Calculated properties

- Tl2VCS(11-20) surface in P-6m2, 6.9 Å thick layer: DFT (LDA) maximum site-projected spin moment 1.208 Bohr magnetons
- MnNiTi2O6 in R3: r2SCAN+rVV10 maximum site-projected spin moment 3.955 Bohr magnetons
- Bi2FeAlO6 in R3, substitutional Pb impurity at the Bi site (Pb_Bi) (site 2 of 2), on 1 of 6 sublattice sites: DFT-PBE maximum site-projected spin moment 3.947 Bohr magnetons
- Fe3Sn in P63/mmc, (0001) surface, 6.4 Å film: DFT-PBEsol maximum site-projected spin moment 2.310 Bohr magnetons
- spinel GeNi2O4: DFT-PBEsol maximum site-projected spin moment 1.548 Bohr magnetons [observed: ordered moment = 2.2 μB (spinel, for Ni, neutron diffraction)]
- NaLiMnTa3O8 in R3m: DFT-PBEsol maximum site-projected spin moment 4.042 Bohr magnetons, Li2MnTa3O8–Na2MnTa3O8 mixing energy (R3m endmembers as reference) 4.924 meV atom⁻¹
- Ho3ScN4 in Pm-3m: DFT-PBEsol (remark: not the ground state) maximum site-projected spin moment 3.856 Bohr magnetons
- chromium silicon telluride in R-3, atomically thin sheet, 2-layer slab: DFT-HSE06 maximum site-projected spin moment 3.411 Bohr magnetons
- CdCl2-type cobalt chloride, atomically thin sheet, 2-layer slab: LDA (VWN) maximum site-projected spin moment 2.486 Bohr magnetons
- GdSc4In3O12 in P3m1: DFT-PBE maximum site-projected spin moment 6.716 Bohr magnetons
- hexagonal cadmium sulfide, substitutional Au impurity at the Cd site (Au_Cd), 1-in-18 doping, with -0.8% equibiaxial strain parallel to (0001): DFT-PBE maximum site-projected spin moment 0.226 Bohr magnetons
- MnVO4(001) surface in P21/c, 7.3 Å thick layer: DFT-PBE maximum site-projected spin moment 3.524 Bohr magnetons
- Sc3InAlN5 in R3m, substitutional Hg impurity at the Al site (Hg_Al), on 1 of 4 sublattice sites: revPBE maximum site-projected spin moment 0.119 Bohr magnetons
- gadolinium oxyselenide(101) surface in I4/mmm, 7.3 Å thick layer: DFT-PBEsol maximum site-projected spin moment 6.775 Bohr magnetons
- full-Heusler VCo2Sn: PW91 maximum site-projected spin moment 1.059 Bohr magnetons
- ordered TiCl1.5Br1.5 in R3, atomically thin sheet, 2-layer slab: r2SCAN+rVV10 maximum site-projected spin moment 0.892 Bohr magnetons
- PaBr4 in I41/amd: PBEsol0 maximum site-projected spin moment 0.940 Bohr magnetons
- Ni2SiO4 in Fd-3m: vdW-DF-cx maximum site-projected spin moment 1.551 Bohr magnetons [observed: Ni2SiO4 (Pnma): ordered moment = 2.08 μB (for Ni, the larger of two sites' moments, at 2 K, by neutron diffraction, on a powder)]
- Heusler FeCo2Ge: DFT-PBEsol maximum site-projected spin moment 2.757 Bohr magnetons
- Al3InGa2N6 in P1, substitutional Mn impurity at the Al site (Mn_Al) (site 2 of 3), on 1 of 9 sublattice sites: DFT-PBE (remark: doubtful) maximum site-projected spin moment 2.999 Bohr magnetons
- MgCdS2O8 in Amm2, substitutional N impurity at the O site (N_O) (site 2 of 4), x_N = 12.5%: DFT-r2SCAN (remark: doubtful) maximum site-projected spin moment 0.568 Bohr magnetons
- ordered AlP0.2As0.8 in Cm, neutral Al-site vacancy (V_Al) (site 3 of 5), 30-atom host supercell: DFT (LDA) maximum site-projected spin moment 0.091 Bohr magnetons
- Cd3CoS4 in Amm2: DFT-r2SCAN maximum site-projected spin moment 2.505 Bohr magnetons
- WMoSTe3 in P3m1, neutral S self-interstitial (S_i), 24-atom host supercell: DFT-PBE maximum site-projected spin moment 0.000 Bohr magnetons